DFT results

Compound  Space group  Theory  Result  expt.
CrS  C2/c  optB86b-vdW  volume 15 Å³/atom  CrS (P63/mmc): volume = 14.81 Å³/atom (diffraction)
α-K2Hg3Sn2S8  -  PBE0  volume 29 Å³/atom  volume = 27.20 Å³/atom (293 K, diffraction)
rock salt magnesium sulfide  -  PBE  isotropic shear modulus 51.7 GPa; isotropic Young's modulus 126 GPa; isotropic Poisson's ratio 0.217; elastic constant C11 139 GPa; elastic constant C12 41.6 GPa; elastic constant C13 41.6 GPa  -
LuNi  Pnma  optB86b-vdW  energy of formation -0.5 eV/atom  formation enthalpy = -95 kJ/mol (give or take 0.023, by high-temperature direct synthesis calorimetry)